Calculated properties

intermetallic Sc3RuAl3Sn2 (P-62m) | rev-vdW-DF2 | calculated energy band gap 0.00 eV
cesium indium iodide CsInI2 (C2/c) | HISS | calculated energy band gap 3.11 eV
barium scandium selenide BaScSe2 (R-3m) | HSE | calculated energy band gap 0.00 eV
sodium silver bromide NaAg4Br5 (I4/mmm), ε_biax = -1.6% in the (001) plane | DD-RSH-CAM | calculated energy band gap 3.25 eV
intermetallic Mo2PtNi (Pmm2), in the Mo2PtAg lattice | HSE12s | calculated energy band gap 0.00 eV
zirconium aluminum nitride Zr4AlN3 (Pm-3m) | HSE | calculated energy band gap 0.00 eV
H4PbNCl3 (R3), pressure: 8 GPa | GW (G0W0 from PBE) | calculated energy band gap 3.32 eV
cubic Na3Sb (Fm-3m), ε_biax = +1.5% in the (001) plane | N12-SX | calculated energy band gap 0.86 eV [experimental value: unstrained Na3Sb (α, P63/mmc): band gap = 1.1 eV]
molybdenum titanium silicide Mo2TiSi3 (Amm2), uniaxially strained by +0.75% along [010] | GGA-PBEsol | calculated energy band gap 0.00 eV
cesium silver fluoride CsAgF5 (C2/m) | HSE | calculated energy band gap 0.00 eV
barium selenide BaSe (R3m) | GW (G0W0 from HSE06) | calculated energy band gap 3.54 eV [experimental value: BaSe (Fm-3m): band gap = 3.6 eV]
intermetallic TiFe2Cr (P4/mmm) | GGA-PBEsol | calculated energy band gap 0.00 eV
CsK2ScP2O8 (P-3m1), +2.4% uniaxial strain along [11-20], other dimensions held | HSEsol | calculated energy band gap 6.03 eV
Mg2Zn5O7 (R3m) | r2SCAN+rVV10 | calculated energy band gap 1.50 eV
Cs2AgRhCl6 (P-3m1), -2% biaxial strain in the (10-10) plane | HSE | calculated energy band gap 2.42 eV
cadmium zinc selenide Cd3Zn4Se7 (R3m), ε_biax = +2% in the (0001) plane | GW (G0W0 from r2SCAN) | calculated energy band gap 1.65 eV
magnesium aluminum selenide MgAl2Se4 (I-42m) | HSE | calculated energy band gap 3.07 eV
N (Immm) | vdW-DF3-opt1 | calculated energy band gap 6.82 eV [experimental value: N2 (Pa-3): optical gap = 8.5 eV (film, 6 K, VUV absorption)]
indium gallium sulfide In5GaS8 (I-4), pressure: 6 GPa | HISS | calculated energy band gap 0.00 eV
Ti4CuInC2 (P-6m2) | HSE | calculated energy band gap 0.00 eV
lithium copper phosphide LiCuP2 (C2/m), in the LiAuP2 lattice | sX-LDA | calculated energy band gap 0.33 eV
Sr6SeTe3S2 (C2), on the lattice of Ca6SeTe3S2 | HSE | calculated energy band gap 1.94 eV
intermetallic Mo3Cu2Al (P4/mmm) | HSE | calculated energy band gap 0.00 eV
cobalt vanadium oxide CoV2O6 (C2/m) | r²SCAN | calculated energy band gap 1.18 eV